DFT (PBEsol) gives Sc4FePd intermetallic in #123 a mean atomic volume of 19.0 A^3/atom.
DFT (PBEsol) predicts that LaGa intermetallic in #221 has an E_form of -0.57 eV atom⁻¹.
DFT (PBEsol) predicts that BaCa2GaO4F in I4/mcm has an E_form of -2.92 eV atom⁻¹.
DFT (PBEsol) predicts that Cu2ZnSiS4 in #7 has a mean atomic volume of 17.6 A^3/atom. Experiment gives Cu2ZnSiS4 (Pmn21) a volume of 18.26 Å³/atom (296 K, diffraction).
DFT (PBEsol) predicts that GeTiO4 in C2 (remark: doubtful) has a direction-averaged hole mass mh (harmonic mean) of 2.847 m_0.
DFT (LDA) gives Mg4PtRh intermetallic in #65 a calculated bandgap of 0.00 eV.
SevenNet-l3i5 (machine-learned potential) predicts that the lead titanium oxide Pb2TiO4 in #139 (P = 3 GPa) has a mean atomic volume of 14.2 A^3/atom.
DFT (PBEsol) predicts that Al7P4Sb3 in #146 ((11-20)-plane biaxial strain: -2%) has a calculated smallest direct gap of 1.335 eV.